First-principles data

Compound  Space group  System  Theory  Remark  ΔH_f [eV per atom]  lab value
MgSnN2  R3m  -  PBE+D3(BJ)  doubtful: it includes the strain energy of another functional's geometry  -0.32  -
trigonal Sn4In2CuAu  P-3m1  -  r²SCAN  -  0.00  -
trigonal barium hafnium sulfide  P3m1  -  optB88-vdW  -  -1.85  -
KAlZr2O6  Amm2  -  r²SCAN  doubtful: it includes the strain energy of another functional's geometry  -3.04  -
rock-salt PbTe  Fm-3m  -  GGA-PBE  -  -0.40  formation enthalpy -70.6 kJ/mol (at 298 K)
cubic LaAlO3  Pm-3m  -  MACE-MPA-0 (machine-learned potential)  -  -3.46  LaAlO3 (perovskite, R-3c): formation enthalpy -3.7345 eV/atom (298 K)
chalcopyrite LISe  -  -  revPBE  -  -0.86  -
hexagonal hafnium(III) chloride  P63/mcm  -  rev-vdW-DF2  -  -1.86  HfCl3 (phase not stated): formation enthalpy -195 kcal/mol (298 K)
Ga3Al5As8  P3m1  P3m1 order with 38% unlike pairs  r²SCAN  -  -0.56  -
tetragonal tantalum(V) oxide  I4/mmm  -  MS2  doubtful: it includes the strain energy of another functional's geometry  -2.62  Ta2O5 (phase not stated): formation enthalpy -2060 kJ/mol
monoclinic GaEuO3  C2/m  -  GGA-PBEsol  -  -2.44  -
hexagonal AlBiSc2O6  P-6m2  -  DFT-LDA  doubtful: it includes the strain energy of another functional's geometry  -2.77  -
Zr4Ta4SiCN4  C222  -  MACE-MPA-0 (machine-learned potential)  -  -0.85  -
tetragonal AlIn4P2As3  I-4m2  -  AM05  doubtful: it includes the strain energy of another functional's geometry  -0.24  -
In2Ga3AuAs6  P3m1  -  PBE+D3(BJ)  doubtful: it includes the strain energy of another functional's geometry  -0.10  -
tetragonal As2TaOsO8  I-4  -  GGA-PBE  -  -1.24  -